HfAlN [Pmn21]; DFT (r2SCAN); DOS at EF 0.279 states/eV per atom
ordered Sn0.5Ge0.5Te [R-3m]; DFT (PBEsol); mean atomic volume 28.3 Å3/atom
β-CuPd, +1% biaxial strain in the (001) plane; DFT (PBEsol) (remark: without LO-TO splitting); highest phonon wavenumber at q = 0 (without LO–TO splitting) 222 cm-1
YSi2TaO8 [I-4]; RPBE (remark: doubtful: it includes the strain energy of another functional's geometry); E_form -2.77 eV per atom
ordered Sc0.25Ga0.25Al0.5N [Pm], -1.6% biaxial strain in the (001) plane; DFT (PBE); static relative permittivity 10.6
TiRuO4 [P-421m], -1% uniaxial strain along [001]; DFT (PBE); avg. transverse strain εT 0.364 %
WCoCu [P3112]; EAM (force field); G_VRH 72.29 GPa; polycrystalline Young's modulus (Hill) 196.3 GPa; elastic modulus C11 331.1 GPa; elastic modulus C12 172.4 GPa; elastic modulus C13 156.1 GPa; elastic modulus C33 458.9 GPa
MoAg [Cmmm]; PET-OMat-S (machine-learned potential); G_VRH 45.39 GPa; polycrystalline Young's modulus (Hill) 124.6 GPa; polycrystalline Poisson's ratio ν (Hill average) 0.372; aggregate compressional wave velocity VP 4.643 km/s; transverse sound velocity vt of the polycrystalline aggregate 2.095 km/s; ΘD (elastic) 277.0 K
Ga2CO [P3m1]; DFT (PBE); density 5.431 g/cm3; average nearest-neighbour interatomic distance 1.990 angstrom; lattice constant a 3.336 angstrom; cell parameter along the c axis 5.311 angstrom; mean Ga-site bond distance (CN = 4) 2.031 angstrom
MnNi3 [Pm-3m], +1.6% biaxial strain in the (110) plane; DFT (PBE); total magnetic moment per atom 1.11 μB/atom [experimental value: unstrained MnNi3 (Cu3Au(L1_2) type, ordered, Pm-3m): saturation moment per atom = 1.1 μB (extrapolated to 0 K, highest reported value)]
scandium aluminate (ScAlO3) [R-3c], at 2.5 GPa; DFT (PBEsol); mean atomic volume 9.3 Å3/atom [experimental value: ScAlO3 (Pnma) at ambient pressure: volume = 9.30 Å³/atom (293 K, diffraction)]
Li8GeO6 [R-3]; SevenNet-0+D3(BJ) (machine-learned potential); bulk modulus B 111 GPa
ordered Ga0.8Al0.2P0.8As0.2 [Imm2], +1.6% biaxial strain in the (001) plane, other dimensions held; PET-OMat-S (machine-learned potential); ΔE vs. the undeformed cell 5.563 meV per atom; average of the two in-plane principal stresses (tension taken as positive) 2.507 GPa
IrFe2Pt [P4/mmm]; AM05; total magnetic moment per atom 0.00 μB/atom
NaLiAsPN4 [I-4], +0.75% uniaxial strain along [001]; HSE06@PBE; calculated VBM–CBM gap 5.46 eV
HfZr5C3N3 [Cm]; PET-OMAD-S (machine-learned potential); E_form -1.52 eV per atom